Simulation summary

At the GGA-PBE level, LiAg4Cl5 in P-1 shows a volume per atom of 21.2 Å3/atom.
At the GGA-PBE level, Hg3Zn3Se5Te in P3m1 shows a theoretical ε(lowest unoccupied) − ε(highest occupied) of 0.000 eV.
According to PET-OMAD-S (machine-learned potential), mitrofanovite Pt3Te4 has a volume per atom of 23.2 Å3/atom. When it is measured, the volume is 23.21 Å³/atom (diffraction).
According to GGA-PBE, the (10-10) face of hexagonal InN (6.1 Å film) has an ionization potential (IP) of 5.28 eV.
According to SevenNet-l3i5 (machine-learned potential), the (100) face of YMnSi in P4/nmm (9.7 Å film) has a surface energy γ of 1.64 J m-2.
According to r²SCAN, a two-dimensional crystal of Bi2Sb4Te6Se3 has an ionization potential (IP) of 5.36 eV.
According to GGA-PBEsol, NaLaCd4P4 in P2/m has a lattice parameter a of 7.010 angstrom, a b of 4.287 angstrom, a c of 7.408 angstrom, a ρ of 5.486 g/cm³, a mean NN distance of 2.668 angstrom and a ∠(a, c) of the conventional cell of 90.52 degrees.
According to GGA-PBEsol, the (11-20) face of Nb2CN in R-3m (4.7 Å film) has a surface energy γ of 3.04 J m-2.
At the GGA-PBEsol level, Ga5P4As in Cm shows a volume per atom of 20.6 Å3/atom.
According to GGA-PBEsol, neutral interstitial Cu in KMgP in Cmme (under -4.5% of biaxial strain in the (110) plane (on the ordered crystal's own axes), 24-atom cell) (remark: doubtful) has a total spin moment per cell of 0.111 μ_B and a maximum spin magnetic moment on a single atom of 0.008 μ_B.
According to LDA, MoReS2Se2 in Cm has a density of electronic states g(E) within roughly 0.2 eV on either side of the Fermi level of 0.409 states/eV per atom.
At the GGA-PBEsol level, the (100) face of CrCS in Pmn21 (7.2 Å film) shows a mean NN distance of 1.778 angstrom and a minimum distance between any two atoms of 1.700 angstrom.
According to GGA-PBE, Nb2O5 in Pbam has a K0 of 22 GPa.
At the GGA-PBE level, a Mo-for-Nb substitution in AlNbO4 in Cmmm (under +2% of biaxial strain in the (001) plane ({001} on the underlying tetragonal axes), 1 in 4) shows a total spin moment per cell of 1 μ_B.
According to GGA-PBEsol, Ta5NbC2N in P1 (remark: doubtful: it includes the strain energy of another functional's geometry) has an E_form of -0.77 eV atom⁻¹.
At the r²SCAN level, the (110) face of B2 LuAu in Pm-3m (5.0 Å film) (remark: doubtful: it includes the strain energy of another functional's geometry) shows a surface energy γ of 1.15 J m-2.
According to LDA, the (100) face of rutile (TiO2) (11.5 Å film) has an EA of 5.74 eV. As measured, TiO2 (rutile, P42/mnm) has an electron affinity of 4 eV (single crystal, vacuum-reduced n-type, derived using Au work function 4.9 eV, Au Schottky barrier height).
According to GGA-PBEsol, gamma-Y2Si2O7 has a volume per atom of 12.8 Å3/atom. When Y2Si2O7 (C2/m) is measured, the volume is 12.92 Å³/atom (280 K, diffraction).
At the GGA-PBEsol level, the (001) face of Hf2TiN3 in Immm (9.4 Å film) shows a mean NN distance of 2.129 angstrom, a distance between the top and bottom atomic planes of the slab of 7.615 angstrom and a minimum distance between any two atoms of 2.058 angstrom.
At the GGA-PBEsol level, Zn2SeTe in P3m1 (under +3% of biaxial strain in the (0001) plane) shows a lattice parameter a of 4.250 angstrom and a c of 6.670 angstrom.
At the PBE0@PBE level, a sheet of In3Ga3Se4Te2 shows a theoretical VBM–CBM gap of 2.85 eV.
At the GGA-PBE level, the (010) face of B33 ZrNi (15.0 Å film) shows a density of electronic states g(E) within roughly 0.2 eV on either side of the Fermi level of 0.907 states/eV per atom.
At the LDA level, a Si-for-Al substitution (site 2 of 3) in In2GaAl3N6 in P3m1 (1 in 9) (remark: doubtful: it includes the strain energy of another functional's geometry) shows a substitution energy E_sub of 1.60 eV.
At the r²SCAN level, a two-dimensional crystal of SnBiInTe4 in R3m (1 layer) (remark: doubtful: it includes the strain energy of another functional's geometry) shows an E_form of -0.30 eV atom⁻¹.